BaFe2P2O8 (R-3): calculated and measured properties

Lattice constant a
- calculated, r²SCAN: 4.845 Å
- experiment: 4.87 Å (powder XRD)
- experiment: 4.869 Å
- experiment: 4.873 Å (293 K)

Band gap
- calculated, r²SCAN: 0.00 eV
- calculated, GAM: 0.00 eV
- calculated, PBEsol: 0.00 eV
- calculated, LDA: 0.00 eV
- calculated, r2SCAN+U: 2.71 eV
- experiment: 1.5 eV (optical gap, optical spectroscopy)

Lattice constant c
- calculated, r²SCAN: 23.48 Å
- experiment: 23.368 Å (293 K)
- experiment: 23.36 Å (powder XRD)